Computed values

HSE06@PBE run on calcite CaCO3 (R-3c), at 5 GPa finished: calculated band gap Eg = 7.30 eV
DFT (PBEsol) run on CaPt₅ (No. 191) (remark: doubtful) finished: 300 K lattice-scattering resistivity along c = 12.17 μΩ cm
AM05 run on ZrCoAs (F-43m) finished: mh* (harmonic average over directions) = 1.194 m₀, Hill shear modulus = 91.00 GPa, Hill Young's modulus EH = 231.4 GPa, elastic modulus C11 = 304.3 GPa, elastic modulus C12 = 101.0 GPa
PBE+D3 run on beta-cristobalite silica (No. 122) finished: electron effective mass m* = 0.55 m₀ [expt.: SiO2 (amorphous): electron mass 0.5 m_e (film, tunnelling effective mass, thermally grown thin oxide, Fowler-Nordheim tunnelling)]
r2SCAN meta-GGA run on CsCl-type cobalt aluminide, -1% strain applied along the [001] axis finished: average volume per atom = 11.2 Å³ per atom
r2SCAN+rVV10 run on zinc-blende ZnSe (No. 216) finished: average volume per atom = 22.5 Å³ per atom [expt.: volume 22.55 Å³/atom (diffraction)]
revPBE run on rock-salt niobium monocarbide (No. 225), (001) plane strained biaxially by -1.6% finished: average volume per atom = 11.1 Å³ per atom [expt.: unstrained NbC (Fm-3m): volume 11.16 Å³/atom (diffraction)]
DFT (PBEsol) run on K4BeSb2 (R-3m) finished: formation energy from the elements = -0.32 eV atom⁻¹